trigonal ordered ZnS0.75Se0.25 in P3m1, +2% uniaxial strain along [11-20] / PET-OMat-S (machine-learned potential) / cell volume per atom: 21.2 Å³ per atom
rhombohedral ordered GeTe0.25Se0.75 in R3m / DFT-PBEsol / cell volume per atom: 23.0 Å³ per atom
monoclinic GeHf2N4 in P21/m / DFT (LDA) / cell volume per atom: 14.2 Å³ per atom
orthorhombic Fe2Co3Ni3 in Pmmm / PET-OMat-S (machine-learned potential) / cell volume per atom: 11.0 Å³ per atom
tetragonal LaCeNiO4 in I4mm, -1.5% biaxial strain in the (001) plane / PET-OMat-S (machine-learned potential) (remark: doubtful: it relaxed to a cell whose proportions differ from the given one's by over 8%) / cell volume per atom: 13.3 Å³ per atom
alpha-Si3N4 in P31c, -1% biaxial strain in the (0001) plane / PET-OMat-S (machine-learned potential) / cell volume per atom: 10.5 Å³ per atom; vs experimental value: unstrained Si3N4 (P31c): volume 10.49 Å³/atom (diffraction)
ilmenite ZnSnO3, +3% biaxial strain in the (0001) plane / PET-OMat-S (machine-learned potential) / cell volume per atom: 12.3 Å³ per atom
tetragonal ZrNbO4 in P-4m2, +1.5% biaxial strain in the (001) plane / DFT-PBEsol / cell volume per atom: 10.9 Å³ per atom
tetragonal Ba2ZrNbO6 in P4/mmm / DFT (r2SCAN) / cell volume per atom: 14.3 Å³ per atom
monoclinic ordered Mg0.125Zn0.875O in Pm / PET-OMat-S (machine-learned potential) / cell volume per atom: 12.4 Å³ per atom
trigonal ordered Ta0.5Nb0.5S1.5Se0.5 in P3m1, +1.6% biaxial strain in the (0001) plane / PBE+D3(BJ) / cell volume per atom: 19.9 Å³ per atom
cubic Pb3HgTaP4 in P-43m, at 8 GPa / WC / cell volume per atom: 25.0 Å³ per atom